First-principles data

With DFT-PBEsol, we obtain for MgPbSnTe3 (P3m1) ([0001] axis strained by +3%, remaining dimensions unchanged) a strain energy Es of 5.691 meV atom⁻¹ and a uniaxial stress σ (positive in tension) of 2.017 GPa.
With DFT-HSE06, we obtain for CoNiAg14 (Cmmm) a theoretical VBM–CBM gap of 0.0 eV.
Calculations on Na2NiO2 (Immm) ((100) biaxial strain, ε = -0.5%) with DFT-r2SCAN yield a hole effective mass (harmonic mean over directions) of 3.451 m_0, a strain energy Es of 0.354 meV atom⁻¹ and an average of the two in-plane principal stresses (tension taken as positive) of -0.927 GPa.
Calculations on PtNi3 (I4/mmm) (spins alternating (100) planes) with PBEsol+SOC yield a theoretical VBM–CBM gap of 0.0 eV.
Calculations on Zn3Se2Te (P31m) with DFT-PBEsol yield a ΔEf of -0.6 eV per atom.
Calculations on RuCo4NiPt2 (R-3m) with PET-OMat-S (machine-learned potential) yield a mean atomic volume of 13 Å³ per atom.
With MACE-MPA-0 (machine-learned potential), we obtain for MgCd (Pmma) a B0 of 39 GPa.
With HSE06+D3, we obtain for beta-gallium monosulfide (+0.75% [11-20] uniaxial strain) a theoretical VBM–CBM gap of 2.5 eV. When unstrained GaS (P63/mmc) is measured, the band gap is 2.5 eV.
Calculations on SrBa4Se4S (Immm) (lattice parameters set to SrPb4Se4S values) with DFT (LDA) yield a theoretical VBM–CBM gap of 1.7 eV.
Calculations on SrSiF6 (R-3) with DFT-PBEsol yield a theoretical minimum vertical band gap of 7.548 eV.
Calculations on CaMgPd2Si2 (P-3m1) with DFT-r2SCAN yield a unit-cell parameter a of 4.235 angstrom, a lattice parameter c of 7.039 angstrom, a density of 5.063 g/cc and a mean nearest-neighbor separation of 2.626 angstrom.
Calculations on Ag4In3 (I4/mmm) (pressure: 5 GPa) with DFT (LDA) yield a theoretical VBM–CBM gap of 0.0 eV.
Calculations on Pb3Ge3S2Se4 (P-3m1) with DFT-PBEsol yield a G_Hill of 37.75 GPa, an E_VRH of 93.99 GPa, an elastic stiffness c11 of 106.6 GPa, an elastic stiffness c12 of 25.15 GPa, an elastic stiffness c13 of 48.56 GPa and an elastic stiffness c33 of 96.44 GPa.
Calculations on a two-dimensional (2D) nanosheet of AmOI with DFT-HSE06 yield a largest atomic spin magnetic moment of 5.424 μB.
Calculations on CoCu3 (I4/mmm) with PBEsol+DMFT yield a max. long-lived d moment (PM state) of 1.236 μB, a largest instantaneous d-electron local moment of 1.665 μB and an effective mass enhancement of 4.096.
Calculations on RuCo2CuAl4 (I4/mmm) with PET-OMat-S (machine-learned potential) yield an elastic stiffness c44 of 122.1 GPa, a Poisson's ratio νH in the Hill approximation of 0.273, a longitudinal sound speed in the polycrystalline material of 6.601 km/s, a shear sound speed (polycrystalline) of 3.689 km/s and a Debye temperature derived from elastic moduli of 526.9 K.
Calculations on RuNiAl2 (P4/mmm) with GAM yield a Debye temperature derived from elastic moduli of 572.8 K.
With r2SCAN+rVV10, we obtain for Ag2Sb2MnSe6 (C2/m) (lattice parameters set to Ag2Sb2MnS6 values) an electronic density of states near the Fermi level (within about 0.4 eV) of 0.322 states/eV per atom, a spin polarization around the Fermi energy of 36.95 % and a largest atomic spin magnetic moment of 4.112 μB.
Calculations on B2PN (P-6m2) (Pmm2 site ordering, fraction of unlike pairs = 0%) with DFT (LDA) (remark: doubtful: it includes the strain energy of another functional's geometry) yield a relative energy vs. Amm2 ordering of 420.9 meV atom⁻¹.
Calculations on Ba2MnMoO6 (Fm-3m) with DFT-HSE06 yield a largest atomic spin magnetic moment of 4.446 μB. Experimentally, Ba2MnMoO6 (Fm-3m) has an ordered moment of 3.87 μB (for Mn, 1.5 K, neutron powder diffraction).
Calculations on Ba3In2Bi4 (C2/m) (+1% [001] uniaxial strain) with DFT-PBEsol yield an electronic density of states near the Fermi level (within about 0.2 eV) of 0.243 states/eV per atom, a strain energy Es of 0.156 meV atom⁻¹ and a uniaxial stress σ (positive in tension) of 0.233 GPa.
Calculations on Cs2HfClBr5 (I4mm) with DFT-r2SCAN yield a density of 4.521 g/cc, a mean nearest-neighbor separation of 2.849 angstrom, a unit-cell parameter a of 7.705 angstrom, a lattice parameter c of 10.88 angstrom and an average Hf-site bond length (6 nearest neighbors) of 2.585 angstrom.
Calculations on Ni7Cu2 (C2/m) with MACE-MPA-0 (machine-learned potential) yield a ΔEf of 0.0 eV per atom.
Calculations on PtCu2Te6 (P-31m) with SevenNet-0 (machine-learned potential) yield a mean atomic volume of 24 Å³ per atom.